First-principles data

Ba2NiMoO6 [Fm-3m, No. 225], on the lattice of Sr2NiMoO6 / DFT (PBEsol) / net magnetic moment μ 0.20 μB/atom
ordered NbAs0.25P0.75 [C2, No. 5], -2% uniaxial strain along [010] / DFT (PBE) (remark: doubtful) / near-Fermi-level density of states (DOS, window half-width ≈ 0.2 eV) 0.119 states/eV per atom
GaSb3Te6 [Cm, No. 8] / PET-OMat-S (machine-learned potential) (remark: doubtful: it includes the strain energy of another functional's geometry) / formation energy per atom -0.12 eV per atom
SnSi7 [I-42m], on the lattice of GeSi7 / DFT (PBEsol) / arithmetic mean of the Voigt and Reuss shear moduli 54.76 GPa / E_Hill 140.3 GPa / elastic constant C11 161.0 GPa / elastic constant C12 80.44 GPa / elastic constant C13 80.23 GPa
hcp Ti / PET-OMat-S (machine-learned potential) / elastic constant C44 46.54 GPa [experimental value: C44 = 46.7 GPa (hcp, single crystal, 298 K)]
ordered In0.75Ga0.25As [R3m, No. 160], on the lattice of In3GaP4 / PET-OMat-S (machine-learned potential) / lowest zone-center optical phonon frequency (negative if imaginary) 20.38 cm-1
LiAgSe [P4/nmm], +1% biaxial strain in the (001) plane / revTPSS / calculated band gap 0.63 eV
SrTiPt2Ga2 [Imm2, No. 44] / PET-OMAD-S (machine-learned potential) / atomic volume 19.0 Å³/atom
HfZrSe4, sheet, +1.5% uniaxial strain along a shortest lattice vector / DFT-LDA / ionization potential 5.67 eV
InGaAl2N4 [I-4, No. 82], -2.4% uniaxial strain along [100] / DFT-LDA / atomic volume 11.4 Å³/atom
tetradymite-type Sb2SeTe2 [R-3m] / PBE+D3(BJ) / atomic volume 29.7 Å³/atom [experimental value: volume = 30.32 Å³/atom (302 K, diffraction)]
sphalerite ZnSe, +3.6% biaxial strain in the (001) plane / LDA (VWN) / hole eff. mass (directional harmonic avg.) 0.174 m_0 [experimental value: unstrained ZnSe (F-43m): hole mass = 0.6 m_e (density-of-states)]